Calculated properties

At the PBE0 level, AuK$_2$Cs$_3$Sb$_2$ (R-3m, No. 166) shows a theoretical minimum vertical band gap of 2.650 eV.
At the HSE12 level, Ba2HfSe4 (I4/mmm) shows a theoretical minimum vertical band gap of 1.609 eV.
According to GGA-PBEsol, cadmium carbodiimide (CdCN$_2$) (I-42d, No. 122) (-1.5% (100) biaxial strain) has a theoretical minimum vertical band gap of 2.909 eV.
At the r²SCAN0+SOC level, In2GaAuO6 (P-1) (on the lattice of ScIn2AuO6) shows a theoretical minimum vertical band gap of 4.300 eV.
According to HSE06, ZrSnGe$_2$O$_7$ (C2, No. 5) has a theoretical minimum vertical band gap of 4.137 eV.
At the HSE06 level, Mg$_2$SrP$_2$ (P-3m1, No. 164) shows a theoretical minimum vertical band gap of 2.995 eV.
According to r²SCAN50+SOC, rhombohedral lanthanum aluminium oxide (R-3c, No. 167) has a theoretical minimum vertical band gap of 8.582 eV. As measured, LaAlO3 (R-3c) has a band gap of 5.6 eV (single crystal, optical measurement).
According to HSE06, Sr2SiF8 (C2/m) (+3% uniaxial strain along [001]) has a theoretical minimum vertical band gap of 8.794 eV, an elastic strain energy of 4.086 meV per atom and a uniaxial stress (tension positive) of 2.947 GPa.
At the HSE12s level, GaInN$_2$ (R-3m, No. 166) (at a pressure of 3 GPa) shows a theoretical minimum vertical band gap of 2.123 eV. When In0.5Ga0.5N (alloy, wurtzite, P63mc) is measured, the band gap is 1.75 eV (film, 295 K, optical absorption).
At the MS-PBEl level, scandium orthoniobate (ScNbO$_4$) (C2/m, No. 12) shows a theoretical minimum vertical band gap of 4.081 eV. In the lab, ScNbO4 (monoclinic wolframite-type, P2/c) shows a band gap of 4.8 eV (powder, UV-vis diffuse reflectance).
According to HSE06, NaBiHf2O6 (R3) has a theoretical minimum vertical band gap of 4.499 eV.
According to GLLB-SC, Sn3MgO4 (Amm2) (+4.5% shear strain between [010] and [100]) has a theoretical minimum vertical band gap of 3.179 eV.
According to HSE06, HgMgTe$_2$ (Pmn2$_1$, No. 31) (at a pressure of 1 GPa) has a theoretical minimum vertical band gap of 1.405 eV.
According to HSE06, lutetium sesquioxide (Lu$_2$O$_3$) (C2/m, No. 12) has a theoretical minimum vertical band gap of 5.511 eV. In experiments on Lu2O3 (Ia-3), the band gap is 5.5 eV (optical edge).
According to r²SCAN, lanthanum lutetium oxide (LaLuO$_3$) (P-6m2, No. 187) has a theoretical minimum vertical band gap of 2.518 eV. Experimentally, LaLuO3 (Pnma) has an optical gap of 5.6 eV (at an unstated temperature, on a single crystal).
According to r²SCAN+rVV10, Sn$_2$RbCsO$_3$ (R-3m, No. 166) has a theoretical minimum vertical band gap of 1.263 eV.
According to DD-r²SCANH, Al$_5$As$_2$P$_3$ (R3m, No. 160) (-1.5% (0001) biaxial strain) has a theoretical minimum vertical band gap of 3.256 eV.
According to HLE17, CuSrN (P4$_2$/mmc, No. 131) (with the lattice vectors of CaCuN) has a theoretical minimum vertical band gap of 0.501 eV.
According to mTASK, Mg$_4$K$_2$Cs$_2$SbP$_3$ (I4mm, No. 107) (with the lattice vectors of Cs$_2$K$_2$Mg$_4$SbAs$_3$) has a theoretical minimum vertical band gap of 3.459 eV.
At the DD-r²SCANH+SOC level, K2TaNbO6 (Imm2) (+1% biaxial strain in the (010) plane) shows a theoretical minimum vertical band gap of 4.314 eV.
At the HSE06+D3 level, AgNCO (Cmcm, No. 63) (-2% (100) biaxial strain) (remark: doubtful: it relaxed to a cell whose proportions differ from the given one's by over 8%) shows a theoretical minimum vertical band gap of 3.865 eV, an elastic strain energy of 1.049 meV per atom and an average in-plane stress (tensile positive) of -0.568 GPa.
According to RS-DDH, Ga$_3$P$_2$As (P6$_3$mc, No. 186) has a theoretical minimum vertical band gap of 1.691 eV.
At the LDA level, CaBaS$_2$ (R-3m, No. 166) (with the lattice vectors of SrCaS$_2$) shows a theoretical minimum vertical band gap of 1.892 eV.
According to revTPSS, MgGeSe$_3$ (R-3, No. 148) (remark: doubtful: the gap is so narrow that the bands may be crossed or inverted) has a theoretical minimum vertical band gap of 0.284 eV.